{"formula": "Nb4GaSi", "sg": "I422", "xc": "MS2", "density of states within about 0.2 eV of the Fermi level [states/eV per atom]": 0.657}
{"formula": "VSiW", "sg": "I4mm", "xc": "WC", "density of states within about 0.2 eV of the Fermi level [states/eV per atom]": 0.844, "mean Fermi velocity [10⁵ m/s]": 3.643}
{"formula": "InB4N4P", "sg": "R3m", "xc": "HSE06", "density of states within about 0.2 eV of the Fermi level [states/eV per atom]": 0.095}
{"formula": "Ba2CaTaO6", "sg": "C2/m", "xc": "OFR2", "density of states within about 0.2 eV of the Fermi level [states/eV per atom]": 0.973}
{"formula": "orthorhombic V5Pd", "sg": "Cmmm, No. 65", "case": "under 1.5 GPa pressure", "xc": "WC", "density of states within about 0.2 eV of the Fermi level [states/eV per atom]": 0.913}
{"formula": "orthorhombic Sc2HfRu3Si3", "sg": "Amm2, No. 38", "xc": "LAK", "density of states within about 0.2 eV of the Fermi level [states/eV per atom]": 0.324}
{"formula": "tetragonal SrMg2AuGa", "sg": "I4mm, No. 107", "xc": "r²SCAN", "density of states within about 0.2 eV of the Fermi level [states/eV per atom]": 0.611, "Drude plasma energy (mean over directions) [eV]": 5.487, "Drude plasma energy (in the basal plane) [eV]": 5.254, "Drude plasma energy (along c) [eV]": 5.925, "resistivity times mean free path, ρλ (mean over directions) [10⁻¹⁶ Ω m²]": 11.76, "resistivity times mean free path, ρλ (in the basal plane) [10⁻¹⁶ Ω m²]": 11.41}
{"formula": "Ca2N2S", "sg": "C2/c", "xc": "PBEsol", "density of states within about 0.2 eV of the Fermi level [states/eV per atom]": 0.497, "shear modulus (Hill average) [GPa]": 32.97, "Young's modulus (Hill average) [GPa]": 83.66, "Poisson's ratio (Hill average)": 0.269, "longitudinal speed of sound in a polycrystal [km/s]": 6.139, "transverse speed of sound in a polycrystal [km/s]": 3.452}
{"formula": "Pt2S3Te", "sg": "P3m1", "xc": "HSE06+D3(BJ)", "remark": "doubtful: it relaxed to a cell whose proportions differ from the given one's by over 8%", "density of states within about 0.2 eV of the Fermi level [states/eV per atom]": 0.090}
{"formula": "AgAl7", "sg": "C2/m", "case": "on the lattice of CuAl7", "xc": "PBEsol", "density of states within about 0.2 eV of the Fermi level [states/eV per atom]": 0.366}
{"formula": "CaCoSn", "sg": "P4/nmm", "xc": "PBEsol", "density of states within about 0.2 eV of the Fermi level [states/eV per atom]": 0.752, "spin polarisation near the Fermi level [%]": 18.56, "shear modulus (Hill average) [GPa]": 29.55, "Young's modulus (Hill average) [GPa]": 75.56, "elastic constant C11 [GPa]": 111.8, "elastic constant C12 [GPa]": 25.07}
{"formula": "L10 FePt", "case": "uniaxial [100] strain of +1%", "xc": "HSE12s", "density of states within about 0.2 eV of the Fermi level [states/eV per atom]": 0.335, "spin polarisation near the Fermi level [%]": -44.74, "largest spin moment on one atom [μB]": 3.620, "energy relative to the unstrained cell [meV/atom]": 0.976, "uniaxial stress, positive in tension [GPa]": 1.780, "observed": "FePt (P4/mmm): ordered moment = 2.8 μB (for Fe, by neutron diffraction, on a bulk sample)"}
{"formula": "L12 TiCo3", "sg": "Pm-3m", "case": "+1.5% biaxial strain in the (001) plane", "xc": "WC", "density of states within about 0.2 eV of the Fermi level [states/eV per atom]": 1.131, "mean Fermi velocity [10⁵ m/s]": 2.358, "spin polarisation near the Fermi level [%]": -78.84, "largest spin moment on one atom [μB]": 1.219}
{"formula": "orthorhombic Ti3Mo", "sg": "Immm, No. 71", "xc": "PBEsol", "density of states within about 0.2 eV of the Fermi level [states/eV per atom]": 1.351, "mean Fermi velocity [10⁵ m/s]": 2.747, "shear modulus (Hill average) [GPa]": 52.46, "Young's modulus (Hill average) [GPa]": 139.7, "Poisson's ratio (Hill average)": 0.331, "longitudinal speed of sound in a polycrystal [km/s]": 5.795}
{"formula": "Sc2SnP", "sg": "Cmcm", "case": "on the lattice of Sc2GaP", "xc": "rVV10", "density of states within about 0.2 eV of the Fermi level [states/eV per atom]": 0.386}
{"formula": "cubic IrGe2", "sg": "Fm-3m, No. 225", "xc": "HISS+SOC", "density of states within about 0.2 eV of the Fermi level [states/eV per atom]": 0.377}
{"formula": "orthorhombic Hf3TiN4", "sg": "Cmmm, No. 65", "xc": "HISS", "density of states within about 0.2 eV of the Fermi level [states/eV per atom]": 0.260}
{"formula": "cubic NbRuCu4", "sg": "F-43m, No. 216", "xc": "r²SCAN", "density of states within about 0.2 eV of the Fermi level [states/eV per atom]": 0.564}
{"formula": "NiAs-type PtSn", "sg": "P63/mmc, No. 194", "xc": "revTPSS", "density of states within about 0.2 eV of the Fermi level [states/eV per atom]": 0.359, "mean Fermi velocity [10⁵ m/s]": 9.999}
{"formula": "hexagonal Sc4InSiC2", "sg": "P-6m2, No. 187", "xc": "PBEsol", "density of states within about 0.2 eV of the Fermi level [states/eV per atom]": 0.498, "shear modulus (Hill average) [GPa]": 63.14, "Young's modulus (Hill average) [GPa]": 156.2, "elastic constant C11 [GPa]": 194.4, "elastic constant C12 [GPa]": 63.70, "elastic constant C13 [GPa]": 43.18}
{"formula": "orthorhombic InGa3P2Bi2", "sg": "Amm2, No. 38", "xc": "TASK", "density of states within about 0.2 eV of the Fermi level [states/eV per atom]": 0.012}
{"formula": "L12 VRh3", "case": "uniaxial [001] strain of -1.2%", "xc": "optB88-vdW", "density of states within about 0.2 eV of the Fermi level [states/eV per atom]": 0.638, "mean Fermi velocity [10⁵ m/s]": 4.713, "energy relative to the unstrained cell [meV/atom]": 1.945, "uniaxial stress, positive in tension [GPa]": -3.681}
{"formula": "tetragonal La5Te", "sg": "P4/mmm, No. 123", "case": "with the lattice vectors of Y5Te", "xc": "LAK", "density of states within about 0.2 eV of the Fermi level [states/eV per atom]": 1.059}
{"formula": "tetragonal Cu2AgZn", "sg": "P4mm, No. 99", "xc": "PBEsol", "density of states within about 0.2 eV of the Fermi level [states/eV per atom]": 0.289, "mean Fermi velocity [10⁵ m/s]": 10.50, "Drude plasma energy (mean over directions) [eV]": 8.753, "Drude plasma energy (in the basal plane) [eV]": 8.817, "Drude plasma energy (along c) [eV]": 8.623, "resistivity times mean free path, ρλ (mean over directions) [10⁻¹⁶ Ω m²]": 7.386}
{"formula": "rhombohedral TlNiF6", "sg": "R-3, No. 148", "xc": "r2SCAN+rVV10", "density of states within about 0.2 eV of the Fermi level [states/eV per atom]": 0.395, "spin polarisation near the Fermi level [%]": 100, "largest spin moment on one atom [μB]": 0.939}
{"formula": "NbS", "sg": "P-6m2", "xc": "rSCAN", "density of states within about 0.2 eV of the Fermi level [states/eV per atom]": 0.605, "mean Fermi velocity [10⁵ m/s]": 5.745}
{"formula": "Ti2CuPd5", "sg": "I4/mmm", "case": "-3.6% biaxial strain in the (001) plane, other dimensions held", "xc": "HSEsol", "density of states within about 0.2 eV of the Fermi level [states/eV per atom]": 0.271, "spin polarisation near the Fermi level [%]": 80.38, "largest spin moment on one atom [μB]": 0.554, "energy relative to the unstrained cell [meV/atom]": 52.07, "mean in-plane stress, positive in tension [GPa]": -18.25}
{"formula": "orthorhombic Ta2WVC4", "sg": "Pmm2, No. 25", "xc": "LDA", "density of states within about 0.2 eV of the Fermi level [states/eV per atom]": 0.756}
{"formula": "La3As2Se", "sg": "Immm", "xc": "PBEsol", "density of states within about 0.2 eV of the Fermi level [states/eV per atom]": 0.311, "shear modulus (Hill average) [GPa]": 42.03, "Young's modulus (Hill average) [GPa]": 106.0, "Poisson's ratio (Hill average)": 0.261, "longitudinal speed of sound in a polycrystal [km/s]": 4.521, "transverse speed of sound in a polycrystal [km/s]": 2.572}
{"formula": "Sn3Ge2Si3", "sg": "P3m1", "xc": "SCAN+rVV10", "density of states within about 0.2 eV of the Fermi level [states/eV per atom]": 0.157}
{"formula": "hexagonal Zr6MnIn2", "sg": "P-62m, No. 189", "xc": "LDA", "density of states within about 0.2 eV of the Fermi level [states/eV per atom]": 1.065}
{"formula": "tetragonal Sc2Pt4Cu2B", "sg": "I4/mmm, No. 139", "xc": "LDA", "density of states within about 0.2 eV of the Fermi level [states/eV per atom]": 0.562}